First-principles data

PET-OMAD-S+D3(BJ) (machine-learned potential) gives Cu2HgCl2Br2 (space group C2) a V/N of 23.2 Å^3/atom.
HSE06 predicts that hexagonal Co₂Si (space group P6̄2m) has a V/N of 11.2 Å^3/atom. In experiments on Co2Si (Pnma), the volume is 10.89 Å³/atom (diffraction).
PET-OMat-S (machine-learned potential) predicts that Cs2Al2P2S (space group C2/m) has a V/N of 28.6 Å^3/atom.
PBEsol predicts that trigonal Mo₃NbTa₂C₃ (space group P3m1) has a V/N of 12.9 Å^3/atom.
rVV10 gives trigonal Al₄Ga₄TeSe₇ (space group P3m1) (under uniaxial strain of +1% in the [112̄0] direction) a V/N of 26.5 Å^3/atom.
HSE06 predicts that tetragonal ZnCoZrSc (space group P4mm) has a V/N of 17.8 Å^3/atom.
WC gives tetragonal Zn₄Au₃Pd (space group P4/mmm) a V/N of 14.7 Å^3/atom.
LDA gives trigonal Hf₂CN₄ (space group P3̄m1) a V/N of 11.8 Å^3/atom.
PET-OMat-S (machine-learned potential) predicts that monoclinic PtRu₂ (space group C2/c) has a V/N of 14.4 Å^3/atom.
BEEF-vdW gives hexagonal ZnTe (space group P6₄22) (ε_biax = -2.4% in the (112̄0) plane) a V/N of 26.6 Å^3/atom. When unstrained ZnTe (F-43m) is measured, the volume is 28.22 Å³/atom (diffraction).
LDA gives K2NiCl4 (space group P4/mmm) a V/N of 25.3 Å^3/atom.
PBEsol gives tetragonal ZnMgSe₂ (space group P4̄m2) a V/N of 24.2 Å^3/atom.